{"formula": "AgH4SbO4", "sg": "P2/m", "xc": "MACE-MPA-0+D3(BJ) (machine-learned potential)", "Voigt–Reuss–Hill shear modulus [GPa]": 14.60, "VRH Young's modulus [GPa]": 39.33, "isotropic Poisson ratio (VRH)": 0.347}
{"formula": "WTe2 (tungsten telluride)", "case": "two-dimensional (2D) nanosheet, +1% uniaxial strain in its plane, at right angles to a shortest lattice vector", "xc": "DFT (PBE)", "a [Å]": 3.478, "cell parameter along the b axis [Å]": 6.375, "average nearest-neighbor distance ⟨dNN⟩ [Å]": 2.755, "out-of-plane distance between the outermost atoms [Å]": 4.171, "distance from tellurium to the closest atom in its first coordination shell [Å]": 2.714, "distance from tellurium to the furthest atom in its first coordination sphere [Å]": 2.853}
{"formula": "α-elemental tin", "case": "+0.5% biaxial strain in the (111) plane", "xc": "DFT-LDA", "a [Å]": 6.490, "density [g cm⁻³]": 5.769, "average nearest-neighbor distance ⟨dNN⟩ [Å]": 2.807, "distance from tin to the closest atom in its first coordination shell [Å]": 2.807, "distance from tin to the furthest atom in its first coordination sphere [Å]": 2.812, "lattice strain perpendicular to the (111) planes [%]": -0.372, "observed": "unstrained Sn (alpha, Fd-3m): density 5810 kg/m³, or 5.81 g/cm³; unstrained Sn (diamond cubic, Fd-3m): a = 6.491 Å (phase stable below 13.2 C)"}
{"formula": "Cs4ZnCl6", "sg": "Im-3m", "xc": "DFT (PBE)", "lowest ω_opt(Γ) (< 0 if imaginary) [cm^-1]": 32.52}
{"formula": "GeSi2O6", "sg": "C2", "case": "+4.5% shear strain between [100] and [010]", "xc": "DFT (PBE)", "average nearest-neighbor distance ⟨dNN⟩ [Å]": 1.645, "distance from silicon to the closest atom in its first coordination shell [Å]": 1.627, "distance from silicon to the furthest atom in its first coordination sphere [Å]": 1.639}
{"formula": "SnTe", "case": "sheet, -1.5% uniaxial strain in its plane, at right angles to a shortest lattice vector", "xc": "HSE06@PBE", "remark": "doubtful: the k-points may have missed a band edge, or a crossing of bands", "VBM depth below vacuum [eV]": 3.90}
{"formula": "B2SbP", "sg": "P-4m2", "xc": "HSE06@PBE", "calculated Eg^dir [eV]": 1.220}
{"formula": "Hf4CN2", "sg": "I4/mmm", "xc": "DFT (PBEsol)", "volume per atom [Å^3/atom]": 13.2}
{"formula": "Ga5P2Bi3", "sg": "Imm2", "case": "-3% biaxial strain in the (100) plane", "xc": "DFT (PBE)", "a [Å]": 4.354, "cell parameter along the b axis [Å]": 20.99, "lattice constant c [Å]": 5.846, "density [g cm⁻³]": 6.449, "average nearest-neighbor distance ⟨dNN⟩ [Å]": 2.498, "distance from bismuth to the closest atom in its first coordination shell [Å]": 2.686}
{"formula": "InGa3SeS3", "sg": "P3m1", "case": "+1.6% biaxial strain in the (0001) plane", "xc": "PBE+D3(BJ)", "a [Å]": 3.758, "lattice constant c [Å]": 15.63, "density [g cm⁻³]": 4.334, "average nearest-neighbor distance ⟨dNN⟩ [Å]": 2.441, "distance from sulfur to the closest atom in its first coordination shell [Å]": 2.389, "distance from sulfur to the furthest atom in its first coordination sphere [Å]": 2.507}
{"formula": "ZrAl2MgO6", "sg": "Pmma", "case": "Pmma order with 33% unlike pairs", "xc": "MACE-MPA-0 (machine-learned potential)", "volume per atom [Å^3/atom]": 9.8}
{"formula": "WZ indium(III) phosphide", "xc": "GFN1-xTB (tight binding)", "remark": "without LO-TO splitting", "highest phonon wavenumber at q = 0 (without LO–TO splitting) [cm^-1]": 336, "observed": "InP (zinc blende (B3), F-43m): highest zone-centre phonon 306.9 cm⁻¹ (confocal micro-Raman)"}